With rVV10, we obtain for germanium diiodide in P6<sub>3</sub>mc a theoretical widest gap near the Fermi level of 1.839 eV and a theoretical gap between filled and empty levels of 1.839 eV. When GeI2 (P-3m1) is measured, the band gap is 2.59 eV (optical measurement).
Calculations on Br1 Cl5 K1 Na2 Y1 in P1 with r²SCAN (remark: doubtful) yield a hole mass (harmonic mean over directions) of 3.309 m_e.
Calculations on Co12Ni3Pd in P-6m2 with PET-OMat-S (machine-learned potential) yield an elastic Debye temperature of 464.8 K.
Calculations on neutral Pt on the Mg site (10-fold site) in Mg4 Pt5 Y1 in P4/mmm (40-atom cell, from the pure elements) with PET-OMAD-S (machine-learned potential) yield a formation energy of 1.24 eV.
Calculations on neutral Cu on the Ga site in Ca1 Cu1 Ga2 Pt1 in I-4m2 (25-atom cell) with r²SCAN yield a mean outward shift of the defect site's first shell of neighbours of -0.078 Å and a largest shift of a host atom of 0.147 Å.
Calculations on the (10-11) surface of Fe4Co3 in R-3m (10.1 Å film) with HSE06 yield a theoretical band gap of 0.00 eV.
Calculations on Au1 Mg6 Pt5 in P2/m with r²SCAN yield a lattice constant a of 4.636 Å, a lattice constant b of 5.949 Å and a lattice constant c of 6.927 Å.
Calculations on Ag1 Cl6 Fr1 Sn1 in P312 with r2SCAN+SOC yield a formation energy of -1.31 eV/atom.
Calculations on the (001) face of Co4 Cu1 Se8 in F-43m (4.9 Å film) with HSE06 (remark: doubtful: it includes the strain energy of another functional's geometry) yield a surface energy of 0.71 J/m2.
With r²SCAN, we obtain for Cu1 S4 Sn2 in I4<sub>1</sub>/amd a density of states within about 0.4 eV of the Fermi level of 0.366 states/eV per atom.
With PBEsol, we obtain for a neutral missing Ge atom (site 4 of 8) in Fe1 Ge8 Y4 in Pmm2 (26-atom cell, from the pure elements) a formation energy of 1.88 eV.
With BEEF-vdW, we obtain for the (110) face of In1 Ru2 Ta1 in Fm-3m (8.9 Å film) a surface energy of 2.12 J/m2.
Calculations on the (100) face of B2 Fe4 Nb1 in Cmmm (5.0 Å film) with HSE06 (remark: doubtful) yield a work function of 4.34 eV.
Calculations on SrPt3Si2 in P63/mmc with r²SCAN (remark: doubtful) yield a density of states within about 0.4 eV of the Fermi level of 0.401 states/eV per atom.
With rVV10, we obtain for the neutral Li interstitial in ordered TaPtSe<sub>2.5</sub>Te<sub>1.5</sub> in P3m1 (36-atom cell, from the pure elements) a formation energy of -1.11 eV.
With PBEsol, we obtain for a (001)-oriented film of Mg1 O4 Ru1 (about 10 Å thick (on the ordered crystal's own axes), with Se for the outermost O) a work function of 5.40 eV.